Simulation summary

CoNiHg2 (P4/mmm) was studied in HISS (remark: not the ground state), where its lowest optical phonon at the zone centre (negative if imaginary) equals 77.12 cm⁻¹.
vacancy-ordered double perovskite Cs2HfBr6 (Fm-3m) was studied in DFT-PBEsol, where its lowest optical phonon at the zone centre (negative if imaginary) equals 29.18 cm⁻¹, its mean electronic relative permittivity equals 3.526, its long-wavelength refractive index (mean over directions) equals 1.878 and its birefringence (extraordinary less ordinary index) equals 0.000.
Within r²SCAN+rVV10, As1 Ga6 P3 Sb2 (#8) is found to have a hole mass (harmonic mean over directions) of 0.185 m_e and an energy of mixing from Ga2PAs and Ga2PSb in the Cm structure of 3.352 meV/atom.
Within DFT (LDA), Al2 Ga1 Ta1 (#139) is found to have a theoretical band gap of 0.0 eV.
Ag1 I1 K2 O1 (#123) (same cell size and shape as K2NaOI) was studied in DFT (LDA), where its theoretical smallest direct gap equals 0.949 eV.
Mo1 Pt1 Zr2 (#225) was studied in DFT-HSE06, where its energy of formation equals -0.6 eV/atom.
Mg2Zn2S3Se (P3m1) (+1% uniaxial strain along [11-20]) was studied in DFT-r2SCAN, where its volume equals 22 Å³/atom.
chalcopyrite copper gallium diselenide (4 GPa) was studied in DFT-r2SCAN, where its volume equals 21 Å³/atom. Experiment gives CuGaSe2 (I-42d) at ambient pressure a volume of 21.76 Å³/atom (293 K, diffraction).
Within DFT (LDA), C1 V2 (#164) (uniaxial [11-20] strain of -1.2%) (remark: doubtful) is found to have a mean Fermi velocity of 2.185 10⁵ m/s.
Within MS2, Ag1 Sn2 (#166) is found to have a density of states within about 0.2 eV of the Fermi level of 0.402 states/eV per atom and a mean Fermi velocity of 10.42 10⁵ m/s.
Ga4 Sr1 Y1 (#216) was studied in DFT (LDA), where its energy of formation equals -0.5 eV/atom.
body-centered cubic vanadium (uniaxial [111] strain of +0.75%) was studied in r²SCAN+rVV10, where its resistivity times mean free path, ρλ (along c) equals 3.467 10⁻¹⁶ Ω m², its energy relative to the unstrained cell equals 0.176 meV/atom and its uniaxial stress, positive in tension equals 0.500 GPa.
Within DFT-r2SCAN, Cs1 F1 H2 Sr1 (#123) (biaxially strained by +3% in the (001) plane) is found to have a volume of 24 Å³/atom.
Within DFT-PBEsol, Al2 Ga4 N4 P1 Sb1 (#8) is found to have a volume of 14 Å³/atom.
Within PET-OMAD-S (machine-learned potential), barium trisulfide (#41) (remark: without LO-TO splitting) is found to have a top optical phonon of 469 cm-1.
Within DFT-PBEsol, In3Ga3AlP7 (R3m) is found to have a lowest optical phonon at the zone centre (negative if imaginary) of 35.09 cm⁻¹.
tetragonal strontium carbide (#139) (biaxially strained by +1.2% in the (110) plane) was studied in DFT-PBEsol (remark: without LO-TO splitting), where its top optical phonon equals 1855 cm-1. Experimentally, unstrained SrC2 (I4/mmm) has a highest zone-centre phonon of 1852 cm⁻¹ (Raman).
Within rev-vdW-DF2, As6 Ga5 In1 (#25) (remark: doubtful: the gap is so narrow that the bands may be crossed or inverted) is found to have a theoretical smallest direct gap of 0.064 eV.
C3 Ta1 Ti2 (#187) was studied in DFT-r2SCAN, where its volume equals 11 Å³/atom.
Within DFT-r2SCAN, Pd2 Te1 (#194) is found to have a volume of 20 Å³/atom.
Within DFT (LDA), bct indium (uniaxial [001] strain of -1%) is found to have a theoretical band gap of 0.0 eV. Experimentally, unstrained In (I4/mmm) has a band gap of 0 eV (a metal, no gap).
Within TASK, SrPbSeO6 (P312) is found to have a mean electron mass of 0.57 m_e.
Ag2ZnSnS4 (Pc) was studied in DFT-HSE06, where its theoretical band gap equals 1.8 eV.
HfAlC2 (P4/mmm) was studied in BEEF-vdW, where its lowest optical phonon at the zone centre (negative if imaginary) equals 168.8 cm⁻¹.